r2SCAN gives Cs3O4F (space group I4/mmm) (at 2 GPa) a volume of 22.4 Å³ per atom. GFN1-xTB (tight binding) gives Al5B2P2As5 (space group #160) (+2% (0001) biaxial strain) a volume of 19.5 Å³ per atom. HSE06 gives Cs5AuO2Te (space group P4/mmm) (+1.5% uniaxial strain along [001]) a volume of 39.6 Å³ per atom. r2SCAN gives RuNi6Cu (space group P4/mmm) a volume of 11.1 Å³ per atom. AM05 predicts that wurtzite cadmium oxide (-2% uniaxial deformation along [11-20]) has a volume of 16.4 Å³ per atom. In the lab, unstrained CdO (Fm-3m) shows a volume of 12.94 Å³/atom (diffraction). r2SCAN gives VNb5Sn2 (space group P-4m2) a volume of 18.1 Å³ per atom. PBEsol predicts that TiSn2O6 (space group P-31m) (P-31m order with 33% unlike pairs) has a volume of 11.4 Å³ per atom. MACE-MPA-0 (machine-learned potential) gives Pd2CoSn4 (space group #12) a volume of 20.5 Å³ per atom. PBEsol predicts that Mn3P (space group Cmcm) (-0.8% uniaxial strain along [010]) has a volume of 11.0 Å³ per atom. As measured, unstrained Mn3P (I-4) has a volume of 12.13 Å³/atom (diffraction). PBEsol predicts that Nb4GaC3 (space group #194) (+0.8% (0001) biaxial strain) has a volume of 12.7 Å³ per atom. OFR2 predicts that Rb2ZnF2I2 (space group #139) has a volume of 26.0 Å³ per atom. r2SCAN predicts that Y2PdZnO6 (space group #148) has a volume of 11.7 Å³ per atom. CHGNet 0.3.0 (machine-learned potential) predicts that Co2Ni9As (space group #123) (-0.8% (001) biaxial strain) has a volume of 11.0 Å³ per atom. r2SCAN+rVV10 gives MgIrRuMnC (space group #47) (remark: not the ground state) a volume of 13.1 Å³ per atom. HSE03 predicts that Pd8Mn (space group #139) has a volume of 15.0 Å³ per atom. r2SCAN gives NbWGe2Si2 (space group #12) (-1.6% (001) biaxial strain) a volume of 14.5 Å³ per atom. PET-OMAD-S (machine-learned potential) predicts that Al2Ga3P4As (space group R3m) has a volume of 20.7 Å³ per atom. PET-OMat-S (machine-learned potential) predicts that Pt2CoPdNi4Si4 (space group #38) (-0.5% (001) biaxial strain) has a volume of 12.4 Å³ per atom. HSE06 gives CdMg3Zn4Se8 (space group #156) a volume of 25.0 Å³ per atom. PBEsol gives SnMgS2 (space group #122) a volume of 27.2 Å³ per atom. HISS predicts that La8As2Sb2SeS3 (space group #12) has a volume of 29.0 Å³ per atom. PBEsol predicts that Sc4BiS3 (space group Pmmm) has a volume of 19.4 Å³ per atom. HSE06 gives MgCePd2P2 (space group #164) a volume of 17.1 Å³ per atom. PET-OMat-S (machine-learned potential) gives Cu2SnTe3 (space group #8) (ordered variant in Imm2) a volume of 29.4 Å³ per atom.